DFT results

DFT (r2SCAN) run on rhombohedral ZrVN₂(101̄0) (R3̄m), 5.4 Å slab finished: E_vac − EF = 3.77 eV
PW91 run on CuPt-ordered Ga2PAs (R3m), (11-20) surface, 3.9 Å film finished: ionization potential = 5.32 eV
SevenNet-l3i5 (machine-learned potential) run on CoCuAl2 (Pmn21), (010) surface, 9.4 Å film finished: γ_surf = 1.52 J/m^2
DFT (LDA) run on rhombohedral InGaZnO₄(112̄0) (R3m), 8.2 Å slab finished: calculated minimum direct energy gap = 1.638 eV [measured: bulk InGaZnO4 (R-3m): band gap = 3.27 eV (powder, optical gap)]
vdW-DF-cx run on VMoO5 (P4/n) finished: N(E) within ~0.4 eV of EF = 0.153 states/eV per atom, spin polarisation in the vicinity of the Fermi level = 39.29 %, highest spin magnetic moment among all atomic sites = 0.801 Bohr magnetons [measured: ordered moment = 0.41 μB (for V, 2 K, neutron powder diffraction)]
PET-OMAD-S (machine-learned potential) run on WGeSi (C2/m), (001) surface, 6.0 Å film finished: γ_surf = 1.62 J/m^2
DFT (r2SCAN) run on orthorhombic SnO (Pmn2₁), 2D sheet, thickness 1 layer (remark: doubtful: it includes the strain energy of another functional's geometry) finished: formation enthalpy = -1.31 eV/atom
DFT (r2SCAN) run on A15 Nb₃Pb (Pm3̄n), point defect Pb_Nb⁰, 32-atom host supercell, Pb-rich regime (remark: doubtful: it includes the strain energy of another functional's geometry) finished: energy of formation = 1.08 eV